Q: What does PBE+D3 give for HgMg₂S₃ [No. 186]?
A: The volume is 23.6 Å³/atom.

Q: What does r2SCAN give for LiHgH2 [P4/mmm] (at 10 GPa)?
A: The volume is 10.1 Å³/atom.

Task: estimate the PBEsol result for CoGa₃ [No. 136].
Answer: volume 15.3 Å³/atom
Measurements on it find a volume of 15.64 Å³/atom (diffraction).

Task: estimate the PBEsol result for mcconnellite (copper(I) chromite) (remark: not the ground state).
Answer: volume 10.8 Å³/atom
Experimentally, CuCrO2 (R-3m) has a volume of 10.91 Å³/atom (diffraction).

Q: What does PBE give for Sr₂CoAg [No. 62]?
A: The volume is 29.4 Å³/atom.

Task: estimate the PBEsol result for NbBGe₂ [No. 160].
Answer: volume 15.0 Å³/atom

Task: estimate the PBEsol+D3(BJ) result for GaAlP₂ [No. 156].
Answer: volume 20.1 Å³/atom

Task: estimate the PBEsol result for GaAlNAs [P3m1].
Answer: volume 16.1 Å³/atom

Q: What does PBE give for YHfRu₂ [No. 123]?
A: The volume is 18.3 Å³/atom.

Task: estimate the PET-MAD-S 1.6 (machine-learned potential) result for orthorhombic perovskite barium titanium oxide.
Answer: volume 13.0 Å³/atom
Experiment gives it a volume of 12.87 Å³/atom (diffraction).

Q: What does PET-MAD-S 1.6+D3(BJ) (machine-learned potential) give for La2SSe2 [P-6m2] (-1.2% biaxial strain in the (10-10) plane)?
A: The volume is 33.9 Å³/atom.

Q: What does PBEsol give for tetragonal lead titanium oxide [No. 99] (under uniaxial strain of -1.5% in the [001] direction)?
A: The volume is 12.6 Å³/atom.
Experimentally, unstrained PbTiO3 (P4mm) has a volume of 12.67 Å³/atom (158 K, diffraction).

Q: What does PBE+D3(BJ) give for VHfTaS₆ [No. 156] (under uniaxial strain of -1% in the [11̄00] direction)?
A: The volume is 18.7 Å³/atom.

Q: What does rigid-ion Morse (force field) give for MgZnO2 [Pmmn]?
A: The volume is 9.3 Å³/atom.

Task: estimate the PBE result for Zr4Ti2NbN7 [R-3m] (+0.5% biaxial strain in the (0001) plane).
Answer: volume 11.3 Å³/atom

Task: estimate the MACE-MPA-0 (machine-learned potential) result for Lu₂GaAlO₆ [No. 146].
Answer: volume 11.0 Å³/atom